PBEsol run on CuIr (P-6m2, #187) finished: bulk modulus = 267 GPa
PBEsol run on BaCaNb2O6 (P4/mmm, #123) finished: bulk modulus = 189 GPa
rVV10 run on ordered W0.25Mo0.75S2 (P-6m2, #187) finished: bulk modulus = 58 GPa
MACE-MPA-0 (machine-learned potential) run on Fe7Co (P2/m) finished: bulk modulus = 212 GPa
r²SCAN run on CaO6Sn2Sr (P4/mmm, #123) finished: bulk modulus = 169 GPa
MACE-MPA-0 (machine-learned potential) run on Pt finished: bulk modulus = 250 GPa; vs experimental value: bulk modulus 280.1 GPa (single crystal, adiabatic)
PET-MAD-S 1.6 (machine-learned potential) run on TaSnSi8C10 (R3m) finished: bulk modulus = 200 GPa
SevenNet-0 (machine-learned potential) run on MoTi2V2W (C2/m, #12) finished: bulk modulus = 167 GPa
MACE-MPA-0 (machine-learned potential) run on SSe4TeZn6 (P3m1, #156) finished: bulk modulus = 55 GPa
rVV10 run on STh (Fm-3m, #225) finished: bulk modulus = 114 GPa; vs experimental value: bulk modulus 145 GPa (NaCl type, isothermal, average of Murnaghan and Birch fits, high-pressure synchrotron XRD)
MACE-MPA-0 (machine-learned potential) run on rock-salt FRb (Fm-3m, #225) finished: bulk modulus = 23 GPa; vs experimental value: bulk modulus 26.7 GPa (ultrasonic)
PET-OMat-S (machine-learned potential) run on MgZnSe2 (P3m1) finished: bulk modulus = 49 GPa
r²SCAN run on CO4Si (F-43m, #216) finished: bulk modulus = 192 GPa
PET-MAD-S 1.6 (machine-learned potential) run on Pb2S4Sn (Ama2, #40) finished: bulk modulus = 30 GPa
PET-OMat-S (machine-learned potential) run on ordered Hg0.375Zn0.625Te (P3m1, #156) finished: bulk modulus = 38 GPa
PET-OMat-S (machine-learned potential) run on LiCo3C (Pm-3m) finished: bulk modulus = 168 GPa
MACE-MPA-0 (machine-learned potential) run on Cd2NbO6Y (Cc, #9) finished: bulk modulus = 64 GPa
LDA run on ordered InTe0.5Se0.5 (R3m, #160) finished: bulk modulus = 28 GPa
PET-OMAD-S+D3(BJ) (machine-learned potential) run on ordered Ga0.5Al0.5Sb (R3m, #160) finished: bulk modulus = 55 GPa
SevenNet-l3i5 (machine-learned potential) run on LaO8TaTi2 (I-4m2, #119) finished: bulk modulus = 155 GPa
PET-OMat-S (machine-learned potential) run on FeLa2O6Ti (Fm-3m, #225) finished: bulk modulus = 152 GPa
PET-OMAD-S (machine-learned potential) run on O6SW (P4/mmm, #123) finished: bulk modulus = 180 GPa
revTPSS run on rock-salt HfN finished: bulk modulus = 285 GPa; vs experimental value: bulk modulus 306 GPa (rock salt, from single-crystal elastic constants)
EAM (force field) run on FeNiPdPt (Pmm2, #25) finished: bulk modulus = 181 GPa